{"compound": "(100)-oriented orthorhombic MgZn4SeTe4 surface", "space_group": "Imm2", "system": "8.7 Å thick film", "method": "PET-OMat-S (machine-learned potential)", "surface energy γ [J m⁻²]": 0.24}
{"compound": "cubic Li3Ag", "space_group": "Pm-3m", "method": "GGA-PBEsol", "ΔH_f [eV per atom]": -0.12}
{"compound": "rhombohedral PtTe", "space_group": "R-3m", "method": "rev-vdW-DF2", "average volume per atom [Å^3/atom]": 23.1, "measured": "volume = 22.65 Å³/atom (diffraction)"}
{"compound": "3R-molybdenum(IV) selenide", "space_group": "R3m", "system": "substitutional As impurity at the Se site (AsSe) (site 2 of 2), 1 out of 24", "method": "r2SCAN+D3(BJ)", "substitution energy [eV]": 1.48}
{"compound": "GaInAlN3", "space_group": "C2/m", "system": "(100) surface, 22.5 Å film", "method": "GGA-PBEsol", "mean nearest-neighbour (NN) spacing [Å]": 2.059, "height difference between the highest and lowest nuclei in the film [Å]": 22.00, "minimum nearest-neighbour distance [Å]": 1.911}
{"compound": "(0001)-oriented rhombohedral elemental antimony surface", "system": "11.0 Å thick film", "method": "GGA-PBE", "remark": "doubtful: the k-mesh, or the interpolation on it, may be too coarse", "D(E) averaged from about 0.2 eV below to about 0.2 eV above E_F [states/eV per atom]": 0.065}
{"compound": "trigonal MoWS3Se", "space_group": "P3m1", "system": "substitutional Bi impurity at the Se site (BiSe) (next to 3 Mo), 1 out of 6", "method": "vdW-DF-cx", "theoretical largest energy gap near the Fermi level [eV]": 0.433, "theoretical energy gap between occupied and unoccupied states [eV]": 0.000}
{"compound": "Ga3AlAsP2Sb", "space_group": "Pmm2", "method": "GGA-PBEsol", "theoretical electronic band gap [eV]": 0.49}